Simulation summary

cubic perovskite SrFeO3 | BEEF-vdW | density of electronic states g(E) within roughly 0.2 eV on either side of the Fermi level: 0.235 states/eV per atom | spin polarisation of the electronic states near the Fermi level: -24.59 % | max. atomic spin moment m_s: 2.894 Bohr magnetons [lab value: ordered moment = 2.96 μB (cubic perovskite, single crystal, for Fe, 2 K, single-crystal neutron diffraction)]
Ge7Si4C3 (R3m), +2.4% biaxial strain in the (0001) plane, other dimensions held | PBEsol | density of electronic states g(E) within roughly 0.4 eV on either side of the Fermi level: 0.100 states/eV per atom | ΔE vs. the undeformed cell: 12.18 meV atom⁻¹ | average in-plane stress (σ_xx + σ_yy)/2 (tensile > 0): 4.685 GPa
MgTaRu2 (P4/mmm) | SevenNet-0 (machine-learned potential) | min. optical phonon freq. at Γ (imag. as negative): 77.32 cm⁻¹
Mg2PbHg4Se7 (R3m), at 4 GPa | HSE06 | relative volume change: -7.039 %
Cd2V3O8 (C2/m) | SCAN+rVV10 | max. atomic spin moment m_s: 1.015 Bohr magnetons
K3Rb3H4Br2 (C2) | BLYP+D3 (remark: doubtful) | hole effective mass (harmonic mean over directions): 3.229 m0
WCu7 (Fm-3m) | EAM (force field) | min. optical phonon freq. at Γ (imag. as negative): -64.38 cm⁻¹
YGa3 (Pm-3m), -2% biaxial strain in the (001) plane | PBEsol | min. optical phonon freq. at Γ (imag. as negative): 86.92 cm⁻¹
C18H12ClN3O3 (P-1), at 8 GPa | HSE06+D3(BJ) | volume: 7.7 Å^3/atom [lab value: C18H12ClN3O3 (P-1) at ambient pressure: volume = 10.51 Å³/atom (293 K, diffraction)]
Hf3Ta2VN6 (P3m1) | PBEsol (remark: doubtful) | formation energy from the elements: -1.54 eV per atom
ZrSi (Cmmm) | PBEsol | formation energy from the elements: -0.65 eV per atom [lab value: ZrSi (phase not stated): formation enthalpy = -0.768 eV/atom (298 K)]
InAl5P2As4 (P3m1), at 2 GPa | LDA | volume: 21.9 Å^3/atom
KNCO (R3m) | HSE06 | theoretical minimum vertical band gap: 5.990 eV
La4NiPdN4 (Cmmm) | GAM | theoretical VBM–CBM gap: 0.00 eV
SrCu2GeS4 (I-42m), on the lattice of CaCu2GeS4 | AK13 | median of the optical transition energies: 6.230 eV
MnBi2O6 (P-31m), on the lattice of MgBi2O6 | PBEsol | density of electronic states g(E) within roughly 0.2 eV on either side of the Fermi level: 0.579 states/eV per atom | spin polarisation of the electronic states near the Fermi level: 33.57 % | max. atomic spin moment m_s: 2.149 Bohr magnetons
Pd2AuAgSn4 (P-3m1), +0.5% uniaxial strain along [0001] | PET-OMat-S (machine-learned potential) | ΔE vs. the undeformed cell: 0.097 meV atom⁻¹ | σ_uniaxial (tensile > 0): 0.249 GPa
VFe3 (Pm-3m) | LDA (remark: doubtful) | density of electronic states g(E) within roughly 0.2 eV on either side of the Fermi level: 1.330 states/eV per atom | mean carrier speed at the Fermi energy: 2.624 10⁵ m/s | spin polarisation of the electronic states near the Fermi level: -25.78 % | max. atomic spin moment m_s: 1.641 Bohr magnetons
Ca5PdAg4 (P4/mmm) | MS-B86bl | density of electronic states g(E) within roughly 0.2 eV on either side of the Fermi level: 0.572 states/eV per atom
ZrAu3 (Pmmn), +3% biaxial strain in the (010) plane | HSE06 | density of electronic states g(E) within roughly 0.2 eV on either side of the Fermi level: 0.416 states/eV per atom | ΔE vs. the undeformed cell: 20.11 meV atom⁻¹ | average in-plane stress (σ_xx + σ_yy)/2 (tensile > 0): 5.748 GPa
Sr2Nb2O7 (Cmc21), -4.5% biaxial strain in the (001) plane | HSE06 | theoretical minimum vertical band gap: 4.850 eV [lab value: unstrained Sr2Nb2O7 (layered perovskite, Cmc21): band gap = 4.0 eV]
Cs2SiS3 (C2/m), +1% uniaxial strain along [100] | PBEsol | electron effective mass m*: 1.43 m0
PbSnZnSe3 (Imm2) | LDA (remark: doubtful: it includes the strain energy of another functional's geometry) | formation energy from the elements: -0.38 eV per atom
Mn3Hg3S4Te2 (P3m1), on the lattice of Zn3Hg3S4Te2 | HSE06 | theoretical VBM–CBM gap: 0.00 eV
MoRh4Cu (I422) | BEEF-vdW | R at 589 nm: 63.17 % | 589 nm refractive index: 3.884 | optical extinction coefficient at a wavelength of 589 nm: 4.281 | 193 nm refractive index: 0.826 | optical extinction coefficient at a wavelength of 193 nm: 2.099
LiScSn2O6 (R3) | HSE06 | theoretical VBM–CBM gap: 4.40 eV
HfTaCN (P3m1) | RPA@r²SCAN | formation energy from the elements: -0.73 eV per atom
IrIn2BiO8 (Cmmm), +0.8% biaxial strain in the (001) plane | HSE06 | net spin moment: 0.17 μB per atom
NbOBrI2 (C2/m), +0.5% biaxial strain in the (010) plane | rev-vdW-DF2 | volume: 29.4 Å^3/atom
TiTaSTe3 (P3m1), on the lattice of ZrTaSTe3 | PBEsol+DMFT | largest lasting magnetic moment of any d shell in the paramagnetic regime: 0.129 Bohr magnetons | maximum equal-time d-shell moment: 1.537 Bohr magnetons | effective mass enhancement: 1.054
trigonal BaSi2 (P-3m1), -0.8% uniaxial strain along [11-20] | PBEsol | density of electronic states g(E) within roughly 0.2 eV on either side of the Fermi level: 0.360 states/eV per atom | mean carrier speed at the Fermi energy: 6.006 10⁵ m/s | ΔE vs. the undeformed cell: 0.464 meV atom⁻¹ | σ_uniaxial (tensile > 0): -0.737 GPa
Y3TaO7 (Cmcm), -3% biaxial strain in the (010) plane, other dimensions held | HSE06 | theoretical minimum vertical band gap: 4.982 eV